First-principles data

| Formula | Space group | System | Theory | Remark | Result | measured |
|---|---|---|---|---|---|---|
| half-Heusler yttrium palladium bismuthide | - | - | DFT (r2SCAN) | - | lowest optical phonon at the zone centre (negative if imaginary) 126.9 cm⁻¹ | - |
| Co1 Pt1 Ru1 Si6 | P3m1 | - | DFT-PBE | - | density of states within about 0.2 eV of the Fermi level 0.354 states/eV per atom | - |
| zinc metasilicate | R32 | - | DFT-PBE | - | theoretical smallest direct gap 3.645 eV | - |
| Al1 Ga2 In1 O6 | Cm | - | MACE-MPA-0 (machine-learned potential) | - | shear modulus (Hill average) 61.23 GPa; Young's modulus (Hill average) 160.7 GPa; Poisson's ratio (Hill average) 0.312; longitudinal speed of sound in a polycrystal 6.429 km/s; transverse speed of sound in a polycrystal 3.362 km/s; elastic Debye temperature 495.2 K | - |
| zinc-blende SiGe | F-43m | +2% strain along [111], no Poisson relaxation | PET-OMAD-S (machine-learned potential) | - | energy relative to the unstrained cell 4.210 meV/atom; uniaxial stress, positive in tension 3.056 GPa | - |
| orthorhombic PtSi | Pnma | - | DFT-PBEsol | - | density of states within about 0.2 eV of the Fermi level 0.244 states/eV per atom | - |
| Br2 Cl1 Cs1 Pb1 | P4/mmm | +2% (110) biaxial strain | hybrid DFT (HSE06) | - | theoretical band gap 1.97 eV | unstrained Br2 Cl1 Cs1 Pb1 (alloy, Pnma): band gap = 2.59 eV |
| Fe6Co | C2/m | - | DFT-PBE | - | lattice constant a 16.33 Å; lattice constant b 4.019 Å; lattice constant c 2.465 Å; density 8.126 g/cm³; mean distance to the nearest neighbour 2.454 Å; β of the conventional cell 95.74 ° | - |
| HfZr2N3 | P-6m2 | - | DFT-PBEsol | - | lattice constant a 3.149 Å; lattice constant c 16.28 Å; density 9.576 g/cm³; mean distance to the nearest neighbour 2.262 Å | - |
| chromium metal | Im-3m | - | DFT-PBEsol | - | lattice constant a 2.818 Å; density 7.718 g/cm³; mean distance to the nearest neighbour 2.440 Å | a = 2.884 Å (bcc, 298 K), density = 7.19 g/cm³ (wrought metal) |
| Al3 Cu2 | P-3m1 | +0.8% (0001) biaxial strain | DFT (r2SCAN) | - | density of states within about 0.2 eV of the Fermi level 0.217 states/eV per atom; energy relative to the unstrained cell 1.687 meV/atom; mean in-plane stress, positive in tension 2.244 GPa | - |
| B1 Pt3 Sc1 | Pm-3m | lattice fixed to that of ScRh3B | DFT-PBEsol | - | theoretical band gap 0.00 eV | - |
| CdZnO2 | P3m1 | - | PET-MAD-S 1.6 (machine-learned potential) | - | volume 13.9 Å³ per atom | - |
| Pb6SeTe5 | C2/m | +2.4% biaxial strain in the (100) plane | DFT-PBEsol | - | electron effective mass 0.13 electron masses | - |
| Co2 Fe1 Ni4 Pt1 | P-4m2 | - | EAM (force field) | - | volume 11.3 Å³ per atom | - |
| Ta2MoS5Se | - | sheet | DFT-PBE | - | mean distance to the nearest neighbour 2.458 Å; height between the outermost atoms 3.338 Å; lattice constant a 3.313 Å; lattice constant b 17.20 Å; mean distance from the Ta site to its 6 nearest neighbours 2.490 Å | - |
| Ge2 Pd1 Pt1 | P4mm | P4mm before relaxation | DFT-PBE | - | density of states at the Fermi level 0.161 states/eV per atom; mean Fermi velocity 9.495 10⁵ m/s | - |
| nickel orthotitanate | Fd-3m | - | DFT-PBE | - | magnetic moment 0.57 μB per atom | - |
| Al1 Nb1 Ru1 Ti1 | F-43m | P = 10 GPa | DFT-PBE | - | lattice constant a 6.223 Å; density 7.408 g/cm³; mean distance to the nearest neighbour 2.695 Å; shortest distance from Ti to its first shell of neighbours 2.695 Å; longest distance from Ti to its first shell of neighbours 2.695 Å; change in volume -5.194 % | - |
| C7 Ge1 | P-43m | +0.5% (001) biaxial strain | GFN1-xTB (tight binding) | - | volume 7.2 Å³ per atom | - |
| CuInO2 | P4mm | - | MACE-MPA-0 (machine-learned potential) | - | volume 13.4 Å³ per atom | CuInO2 (R-3m): volume = 13.60 Å³/atom (diffraction) |
| titanium mononitride | - | [001] axis strained uniaxially by -3% | DFT (LDA) | - | theoretical band gap 0.00 eV | unstrained TiN (rock-salt (B1), Fm-3m): band gap = 0 eV (a metal, no gap) |
| Ge3 Si5 | Amm2 | -2% (100) biaxial strain | GFN1-xTB (tight binding) | without LO-TO splitting | highest zone-center phonon 466 cm⁻¹ | - |
| Ba2 O6 Sn1 Ti1 | Amm2 | [001] axis strained uniaxially by +1.6% | rigid-ion Morse (force field) | doubtful | energy relative to the unstrained cell 2.430 meV/atom; uniaxial stress, positive in tension 3.611 GPa | - |
| trigonal Se | P3221 | - | revPBE+D3(BJ) | - | energy relative to the P3121 structure 0.00 meV/atom | - |
| Ag3 P1 Te4 | I-42m | - | DFT (r2SCAN) | - | formation energy 0.00 eV per atom | - |
| Bi2 Mg1 | Cmcm | - | WC | - | density of states within about 0.2 eV of the Fermi level 0.527 states/eV per atom | - |
| Ge4 Se1 Te3 | - | nanosheet | HSEsol | - | electron affinity 3.38 eV | - |
| Ge1 In2 O6 Zn1 | P-6m2 | - | DFT (LDA) | - | volume 11.6 Å³ per atom | - |
| La2ScAlO6 | I4/m | +1.6% biaxial strain in the (001) plane | MACE-MPA-0 (machine-learned potential) | - | volume 12.5 Å³ per atom | - |
| Pd1 Pt1 Si2 Ti2 | Pmn21 | [001] axis strained uniaxially by -2.4% | DFT (r2SCAN) | - | volume 14.6 Å³ per atom | - |
| Ba3 O8 Sr1 Zr2 | Amm2 | +3% strain along [001], no Poisson relaxation | HSE06@PBE | - | theoretical smallest direct gap 5.116 eV | - |